{"formula": "TiTa4Fe5", "sg": "P4/mmm", "case": "+2.4% biaxial strain in the (001) plane", "xc": "PBEsol", "volume [Å³ per atom]": 13.9}
{"formula": "Ga2In5As2Sb5", "sg": "R3m", "case": "at 1.5 GPa", "xc": "MACE-MPA-0 (machine-learned potential)", "volume [Å³ per atom]": 31.5}
{"formula": "tungsten disulfide (WS2)", "case": "free-standing 2D crystal, strained +1% along both in-plane axes", "xc": "GFN1-xTB (tight binding)", "calculated band gap [eV]": 1.94}
{"formula": "Zr4SnC2Se", "sg": "#187", "xc": "r²SCAN", "formation energy [eV per atom]": -1.16}
{"formula": "Pt2TiTeSe5", "sg": "#8", "xc": "optPBE-vdW", "remark": "doubtful: it relaxed to a cell whose proportions differ from the given one's by over 8%", "calculated smallest direct gap [eV]": 0.087}
{"formula": "Sn3P4", "sg": "#215", "case": "+0.8% isotropic strain within the (111) plane", "xc": "r²SCAN", "remark": "doubtful", "mean electron effective mass [electron masses]": 0.36}
{"formula": "Cu3VS4", "sg": "#121", "xc": "PET-OMAD-S (machine-learned potential)", "lowest optical phonon at the zone centre (negative if imaginary) [cm⁻¹]": 67.51}
{"formula": "MgHg3Se2Te2", "sg": "#156", "xc": "PET-OMat-S (machine-learned potential)", "bulk modulus [GPa]": 37}
{"formula": "Ba3NaTa4Ir4", "sg": "#107", "xc": "PBEsol", "formation energy [eV per atom]": -0.19}
{"formula": "Fe5Al2Si", "sg": "Fmmm", "xc": "PBEsol", "net magnetic moment [μB per atom]": 0.00}
{"formula": "CaZrPb2O6", "sg": "F-43m", "xc": "HSE06", "lattice constant a [Å]": 8.318, "density [g/cm³]": 7.405, "mean distance to the nearest neighbour [Å]": 2.236}
{"formula": "ZrTiTa2Si4Ge4", "sg": "#25", "xc": "SOGGA", "calculated band gap [eV]": 0.00}
{"formula": "CrV2MoN4", "sg": "#156", "case": "4% unlike-species pairs, P3m1 ordering", "xc": "AM05", "remark": "doubtful: it includes the strain energy of another functional's geometry", "energy relative to the P3m1 order with 9% unlike pairs [meV/atom]": -17.78}
{"formula": "ZrTi2N3", "sg": "#139", "case": "-1.5% uniaxial strain parallel to [110]", "xc": "MVS", "calculated band gap [eV]": 0.00}
{"formula": "ScSi2", "sg": "I41/amd", "xc": "HSE06", "calculated band gap [eV]": 0.00}
{"formula": "Ca2Cd3Cu2", "sg": "#12", "case": "biaxially strained by +1.6% in the (001) plane, cell otherwise fixed", "xc": "BLYP", "density of states within about 0.2 eV of the Fermi level [states/eV per atom]": 0.470}
{"formula": "Hf3Co4Al", "sg": "#166", "case": "lattice fixed to that of Hf3Ru4Al", "xc": "r²SCAN", "elastic Debye temperature [K]": 360.9}
{"formula": "Sc2N", "sg": "#186", "xc": "LDA", "density of states within about 0.2 eV of the Fermi level [states/eV per atom]": 0.842}
{"formula": "chalcopyrite silver gallium telluride", "case": "+0.5% uniaxial strain parallel to [110]", "lab value": "unstrained AgGaTe2 (I-42d): volume = 29.51 Å³/atom (diffraction)", "xc": "CHGNet 0.3.0 (machine-learned potential)", "remark": "doubtful: it relaxed to a cell whose proportions differ from the given one's by over 8%", "volume [Å³ per atom]": 31.0}
{"formula": "Hg2ZnSeTe2", "sg": "#156", "case": "under an applied pressure of 6 GPa", "xc": "r²SCAN", "change in volume [%]": -10.07}
{"formula": "FeRh4ZnCd2", "sg": "#123", "case": "lattice fixed to that of FeRh4ZnIn2", "xc": "PBEsol+DMFT", "largest lasting moment of a d shell in the paramagnet [μB]": 2.987, "largest instantaneous moment of a d shell [μB]": 3.120}
{"formula": "TiFeBC", "sg": "#129", "xc": "PBEsol+DMFT", "remark": "not the ground state", "largest lasting moment of a d shell in the paramagnet [μB]": 0.757, "largest instantaneous moment of a d shell [μB]": 1.857, "mass enhancement of the quasiparticles": 1.872}
{"formula": "BaLa2CaS5", "sg": "I4/mcm", "xc": "PBEsol", "volume [Å³ per atom]": 25.5}
{"formula": "CsRbBi3", "sg": "#69", "case": "lattice fixed to that of CsKBi3", "xc": "LDA", "calculated band gap [eV]": 0.00}